DFT results

MgCoTi2O6 (#146), uniaxial [1-100] strain of +2.4% by PBE → max. atomic spin moment ms 2.489 μB, strain energy 3.657 meV atom⁻¹, uniaxial tensile stress (negative in compression) 4.919 GPa
BaSb2O6 (#162), biaxially strained by -1.2% in the (0001) plane by r²SCAN (remark: without LO-TO splitting) → ω_max(Γ) 675 1/cm
YInGa2N4 (#10) by HSE06@PBE (remark: doubtful: the step to a band edge, which was taken from another method's bands, may not hold here) → computed min. direct gap 1.272 eV
rocksalt LiI by PBEsol → computed electronic band gap 4.10 eV [measured: band gap 5.9 eV]
Pb2SnS2Se (#44), +2% [100] uniaxial strain, lateral dimensions fixed by PBEsol → mean nearest-neighbor separation 2.936 Å, shortest center-to-vertex distance in the Pb coordination polyhedron 2.939 Å
MgTiGeO5 (#38), biaxially strained by +4.5% in the (100) plane by PBEsol → volume per atom 11.7 Å^3/atom
ordered GaTe0.25Se0.75 (#156), at p = 2 GPa by PBEsol+D3(BJ) → reciprocal of the direction-averaged inverse hole effective mass 0.122 m₀
RbKPtI6 (#216) by PET-OMat-S (machine-learned potential) → volume per atom 41.9 Å^3/atom
Co3Mn (Pm-3m), -0.5% biaxial strain in the (001) plane by PBEsol (remark: doubtful) → ρ_calc 9.632 g/cm³, mean nearest-neighbor separation 2.410 Å, shortest center-to-vertex distance in the Mn coordination polyhedron 2.410 Å, longest Mn–neighbour distance in the first coordination sphere 2.421 Å, out-of-plane strain ε⊥ for the (001) orientation 0.466 %
Sn (#221) by PBEsol → volume per atom 27.7 Å^3/atom [measured: Sn (I41/amd): volume 27.06 Å³/atom (298 K, diffraction)]
NbWS4, nanosheet, +1.2% in-plane biaxial strain by RPBE → workfunction 5.84 eV
NbMo (#65) by PBE → ρ_calc 9.341 g/cm³, mean nearest-neighbor separation 2.779 Å, a 3.228 Å, lattice parameter b 4.596 Å, c-axis lattice parameter 4.525 Å, average of the 8 shortest interatomic distances from the Nb site 2.794 Å
SrMoO3 (Pm-3m), at 20 GPa by r²SCAN → a 3.863 Å, ρ_calc 6.668 g/cm³, mean nearest-neighbor separation 2.092 Å, average of the 12 shortest interatomic distances from the Sr site 2.732 Å [measured: SrMoO3 (cubic perovskite, Pm-3m) at ambient pressure: density 6.127 g/cm³ (theoretical density); SrMoO3 (perovskite, Pm-3m) at ambient pressure: a = 3.975 Å]
211 MAX phase Nb2AlC, biaxially strained by -2% in the (11-20) plane by PBE → electronic density of states near the Fermi level (within about 0.2 eV) 0.380 states/eV per atom
Fe (#225) by AM05 → volume per atom 9.8 Å^3/atom [measured: volume 11.58 Å³/atom (diffraction)]
YInGa2O6 (#146) by PBEsol → ρ_calc 6.497 g/cm³, mean nearest-neighbor separation 1.990 Å, a 5.330 Å, c-axis lattice parameter 13.69 Å, average of the 6 shortest interatomic distances from the Y site 2.283 Å
γ-GeTe by r2SCAN+rVV10 (remark: doubtful: it includes the strain energy of another functional's geometry) → formation energy -0.02 eV atom⁻¹ [measured: GeTe (R3m): formation enthalpy -33.5 kJ/mol, or -0.174 eV/atom]
Ti2SSe3, sheet by PBE → reciprocal of the direction-averaged inverse hole effective mass 0.399 m₀
ordered Mg0.5Hg0.5S (#160), uniaxial [11-20] strain of -2.4% by GW (G₀W₀@PBEsol) → computed min. direct gap 1.507 eV
W3S4Se2, sheet, +4.5% biaxial strain in its plane by PBEsol → strain energy 57.92 meV atom⁻¹, average in-plane stress σ2D (+ tensile, − compressive) 6.580 N/m
zincblende WN, at p = 8 GPa by PBEsol (remark: doubtful: it includes the strain energy of another functional's geometry) → enthalpy difference with respect to the WC-type structure 464.9 meV atom⁻¹
NaBiS2 (#166), biaxially strained by -1% in the (0001) plane by PBE+D3(BJ) → computed electronic band gap 1.52 eV [measured: NaBiS2 (alloy, Fm-3m): band gap 1.4 eV (nanostructure, optical absorption)]
ordered HfSnS3.5Te0.5 (#8), at p = 6 GPa by HSE06 → computed electronic band gap 0.53 eV
CoCu5 (#164) by EAM (force field) → bulk modulus B 136 GPa